DFT results

## cubic CoSiW [F-43m, cubic]
DFT-PBEsol results
near-Fermi-level density of states (DOS, window half-width ≈ 0.2 eV): 1.379 states/eV per atom
mean Fermi velocity ⟨v_F⟩: 2.272 10⁵ m/s

## monoclinic O5Ta2 [C2/m, monoclinic], at 3 GPa
TPSSh results
optical absorption threshold at 10 per micron: 4.139 eV
spectral reflectance at 589 nm: 14.92 %
n(589 nm): 2.259
imaginary refractive index (589 nm): 0.000
n(193 nm): 2.168
imaginary refractive index (193 nm): 1.130
experimental value: O5Ta2 (phase not stated) at ambient pressure: refractive index = 2.28 (at 400 nm)

## orthorhombic Fe3O5Sr2 [Cmmm, orthorhombic], on the lattice of Sr2Cu3O5
DFT (LDA) results
near-Fermi-level density of states (DOS, window half-width ≈ 0.2 eV): 0.626 states/eV per atom
spin polarization near E_F: -61.11 %
maximum local spin moment: 2.883 μB

## trigonal Ag2Cu3Ru [P3m1, trigonal]
r2SCAN-L results
remark: doubtful
maximum local spin moment: 0.840 μB

## CoAu6In2 [C2/m]
DFT-PBEsol results
near-Fermi-level density of states (DOS, window half-width ≈ 0.2 eV): 0.670 states/eV per atom
spin polarization near E_F: -47.65 %
maximum local spin moment: 1.384 μB

## cubic AgCu4Dy [F-43m, cubic], -2% biaxial strain in the (111) plane
DFT-PBEsol results
volume per atom: 14 Å³ per atom

## orthorhombic CoFe3Ni7Pt [Pmmm, orthorhombic], +1% biaxial strain in the (001) plane
rMS-RPBEl results
near-Fermi-level density of states (DOS, window half-width ≈ 0.4 eV): 0.635 states/eV per atom
spin polarization near E_F: -50.53 %
maximum local spin moment: 3.046 μB

## NaLaTl2I6 [R3]
optPBE-vdW results
formation energy from the elements: -1.4 eV/atom

## rhombohedral BiGaIn4P4 [R3m, rhombohedral], -2% biaxial strain in the (0001) plane
PET-MAD-S 1.6 (machine-learned potential) results
volume per atom: 26 Å³ per atom

## tetragonal BaCdO2 [P4/mmm, tetragonal]
OFR2 results
formation energy from the elements: -1.7 eV/atom

## triclinic C24H16F4I2N2 [P-1, triclinic], -1.2% uniaxial strain along [010]
rVV10 results
a-axis length: 6.943 Å
unit-cell edge length b: 9.027 Å
cell length c: 10.29 Å
ρ: 2.061 g/cm³
average nearest-neighbor distance ⟨d_NN⟩: 1.244 Å
shortest C–neighbor distance in the first coordination shell: 1.088 Å
experimental value: C24H16F4I2N2 (P-1): a = 6.899, b = 9.007, c = 10.535 Å (single crystal, 173 K, single-crystal X-ray diffraction, on the paper's own axes)

## tetragonal CoGa2Ni [P4mm, tetragonal]
DFT-HSE06 results
remark: doubtful: it includes the strain energy of another functional's geometry
formation energy from the elements: -0.2 eV/atom

## tetragonal As3Be4Rb [P4/mmm, tetragonal], on the lattice of CsBe4As3
DFT-r2SCAN results
calculated energy gap: 0.9 eV

## orthorhombic Br4Fr3K [Cmmm, orthorhombic], +3% uniaxial strain along [010]
rSCAN results
effective mass of electrons: 0.36 m₀

## monoclinic AlCoFe2Sc2 [C2/m, monoclinic], -1% biaxial strain in the (100) plane
DFT-PBEsol results
net magnetization: 0.5 μB per atom

## Nb4HgAlC2 [P-6m2]
PET-OMat-S (machine-learned potential) results
C44: 89.89 GPa
ν_H: 0.264
polycrystalline longitudinal elastic wave velocity v_l: 5.723 km s⁻¹
v_t (polycrystal): 3.241 km s⁻¹
Debye temperature from elastic constants: 430.8 K

## MoNi7 [P-6m2]
DFT (LDA) results
formation energy from the elements: 0.0 eV/atom

## tetragonal Al4CuIr3 [I4/mmm, tetragonal], I4/mmm order with 42% unlike pairs
HSEsol results
remark: doubtful: it includes the strain energy of another functional's geometry
energy relative to the P4/mmm ordering: 8.859 meV per atom

## Hg3SnZnTe5 [R3m]
DFT (LDA) results
calculated energy gap: 0.0 eV

## tetragonal Ni8Pt [I4/mmm, tetragonal]
GAM results
remark: doubtful: it includes the strain energy of another functional's geometry
formation energy from the elements: 0.0 eV/atom

## tetragonal Ba2HfO6Ta [P4/mmm, tetragonal], -1% biaxial strain in the (110) plane
DFT-r2SCAN results
a-axis length: 5.829 Å
cell length c: 4.089 Å
ρ: 8.727 g/cm³
average nearest-neighbor distance ⟨d_NN⟩: 2.205 Å
shortest O–neighbor distance in the first coordination shell: 2.012 Å
maximum distance from O to its first-shell neighbors: 2.105 Å

## HgCl2 [Pnma], +1.5% biaxial strain in the (100) plane
evGW0@r2SCAN results
calculated minimum direct band gap: 5.874 eV
experimental value: unstrained HgCl2 (Pnma): band gap = 4.4 eV

## orthorhombic AlAuMnNi [Pmmm, orthorhombic]
DFT-PBEsol results
remark: not the ground state
orbital part of the moment on the most strongly magnetic element: 0.019 μB
VRH shear modulus G: 61.84 GPa
Young's modulus E in the Hill approximation: 164.7 GPa
ν_H: 0.331
polycrystalline longitudinal elastic wave velocity v_l: 4.833 km s⁻¹
v_t (polycrystal): 2.427 km s⁻¹

## rhombohedral FeHf2Re3 [R-3m, rhombohedral]
DFT-PBEsol results
near-Fermi-level density of states (DOS, window half-width ≈ 0.2 eV): 0.896 states/eV per atom
spin polarization near E_F: -15.53 %
maximum local spin moment: 1.924 μB

## monoclinic AuBiTe [C2/c, monoclinic], +0.8% biaxial strain in the (001) plane
r2SCAN+D3(BJ)-ATM results
strain-induced change in total energy: 0.971 meV per atom
half-trace of the in-plane stress tensor (compression negative): 0.662 GPa

## cubic AgNiSn [F-43m, cubic]
PET-OMat-S (machine-learned potential) results
lowest optical phonon frequency at Γ (imaginary shown as negative): 127.2 cm-1

## tetragonal AlB4N5 [I-4m2, tetragonal], -1.5% biaxial strain in the (100) plane
RS-DDH results
calculated energy gap: 5.3 eV

## triclinic Al12NiPt [P-1, triclinic]
r2SCAN+rVV10 results
near-Fermi-level density of states (DOS, window half-width ≈ 0.4 eV): 0.339 states/eV per atom

## tetragonal BIn4P5 [I-4m2, tetragonal]
DFT-r2SCAN results
volume per atom: 23 Å³ per atom

## NbCoGe [Pnma], on the lattice of MnCoGe
DFT-PBEsol results
near-Fermi-level density of states (DOS, window half-width ≈ 0.4 eV): 0.641 states/eV per atom

## tetragonal MgNa2Se4Sn [I-4, tetragonal], on the lattice of MgAg2SnSe4
MN15 results
calculated minimum direct band gap: 4.205 eV

## monoclinic LaNaO6Zr2 [C2/c, monoclinic]
MACE-MPA-0 (machine-learned potential) results
Debye temperature from elastic constants: 328.1 K